Simulation summary

* K4F3Br (space group Pmmm, no. 47): SOGGA11 atomic volume 31.3 Å³ per atom
* MnNi7 (space group P-6m2, no. 187): DFT (LDA) atomic volume 10.2 Å³ per atom
* MgZrTe2 (space group P6_3/mmc, no. 194): DFT (LDA) atomic volume 23.9 Å³ per atom
* VCoGe2 (space group P4/nmm), +0.5% biaxial strain in the (001) plane: optB88-vdW atomic volume 14.2 Å³ per atom
* LiIn2BiSe2 (space group I-4m2, no. 119): DFT (LDA) atomic volume 28.6 Å³ per atom
* CdHgSSe (space group P2221): DFT (r2SCAN) atomic volume 27.5 Å³ per atom
* In8Pb3 (space group C2/m, no. 12): DFT (PBEsol) atomic volume 26.5 Å³ per atom
* Ag2HgSnSe4 (space group Pmn21), +1% uniaxial strain along [010]: DFT (r2SCAN) atomic volume 28.3 Å³ per atom [experiment: unstrained Ag2HgSnSe4 (Pmn21): volume 27.13 Å³/atom (diffraction)]
* Sc4TiMnCu6 (space group P-3m1): DFT (r2SCAN) atomic volume 15.8 Å³ per atom
* AgAlSe2O8 (space group C2/m, no. 12): SevenNet-0+D3(BJ) (machine-learned potential) atomic volume 13.0 Å³ per atom
* MgZrCu (space group P4/nmm, no. 129): hybrid DFT (HSE06) atomic volume 19.0 Å³ per atom
* Ba2SrHgO4 (space group P2/m, no. 10): PET-OMat-S (machine-learned potential) atomic volume 20.4 Å³ per atom
* ordered Ta0.5Nb0.5RuCu2 (space group Pmm2, no. 25), +2% [001] uniaxial strain: PET-OMAD-S (machine-learned potential) atomic volume 13.5 Å³ per atom
* SnIr3O8 (space group Immm, no. 71): hybrid DFT (HSE06) atomic volume 10.9 Å³ per atom
* MnCo (space group R-3m): SevenNet-0 (machine-learned potential) (remark: not the ground state) atomic volume 10.4 Å³ per atom
* NbWS3Se (space group P3m1, no. 156): GFN1-xTB (tight binding) (remark: doubtful: it relaxed to a cell whose proportions differ from the given one's by over 8%) atomic volume 17.0 Å³ per atom